First-principles data

When Zr2AsN2 (space group I4/mmm) (at 2 GPa) is calculated with PET-OMat-S (machine-learned potential), the minimum optical phonon frequency ω$_{min}$ at the Γ point (imaginary modes negative) is 39.33 1/cm.
We ran SevenNet-l3i5+D3(BJ) (machine-learned potential) on ordered KCl$_{0.5}$Br$_{0.5}$ (space group R$\bar{3}$m, #166) and found that its minimum optical phonon frequency ω$_{min}$ at the Γ point (imaginary modes negative) is 83.99 1/cm.
When h-BN (space group P63/mmc) (-2.4% uniaxial strain along [1-100]) is calculated with rev-vdW-DF2, the minimum optical phonon frequency ω$_{min}$ at the Γ point (imaginary modes negative) is 35.95 1/cm.
When Ga0.5Al0.5N (alloy, P63mc) is measured, the electronic permittivity is 4.4 (film, in the basal plane, infrared ellipsometry). We ran GGA-PBEsol on ordered Ga$_{0.5}$Al$_{0.5}$N (space group Pmn2$_{1}$, #31) and found that its minimum optical phonon frequency ω$_{min}$ at the Γ point (imaginary modes negative) is 156.4 1/cm, its orientationally averaged electronic relative permittivity ε$_{r}$,∞ is 5.130 and its n$_{∞}$ (orientational average) is 2.265.
When ordered Ga$_{0.6}$Al$_{0.4}$As$_{0.6}$Sb$_{0.4}$ (space group I$\bar{4}$m2, #119) is calculated with CHGNet 0.3.0+D3(BJ) (machine-learned potential), the minimum optical phonon frequency ω$_{min}$ at the Γ point (imaginary modes negative) is -48.27 1/cm.
When SnNaP (space group P6$_{3}$mc, #186) is calculated with r²SCAN, the minimum optical phonon frequency ω$_{min}$ at the Γ point (imaginary modes negative) is 36.65 1/cm, the orientationally averaged electronic relative permittivity ε$_{r}$,∞ is 8.976 and the n$_{∞}$ (orientational average) is 2.996.
We ran SevenNet-0 (machine-learned potential) on Hg$_{5}$LiO$_{3}$F$_{5}$ (space group R3m, #160) and found that its minimum optical phonon frequency ω$_{min}$ at the Γ point (imaginary modes negative) is 28.06 1/cm.
When GaAlNAs (space group P3m1) (on the lattice of GaAlNP) is calculated with PET-OMat-S (machine-learned potential), the minimum optical phonon frequency ω$_{min}$ at the Γ point (imaginary modes negative) is 91.60 1/cm.
We ran GGA-PBEsol on AlTi (space group P$\bar{6}$m2, #187) and found that its minimum optical phonon frequency ω$_{min}$ at the Γ point (imaginary modes negative) is 182.6 1/cm.
When zinc-blende GaP ((001) plane strained biaxially by -1%) is calculated with GFN1-xTB (tight binding), the minimum optical phonon frequency ω$_{min}$ at the Γ point (imaginary modes negative) is 305.5 1/cm.
When Cd$_{2}$AsF (space group P$\bar{6}$m2, #187) is calculated with GGA-PBE, the minimum optical phonon frequency ω$_{min}$ at the Γ point (imaginary modes negative) is -33.85 1/cm.
When BaCaSn2O6 (space group P4/mmm) is calculated with MACE-MPA-0+D3(BJ) (machine-learned potential), the minimum optical phonon frequency ω$_{min}$ at the Γ point (imaginary modes negative) is -124.1 1/cm.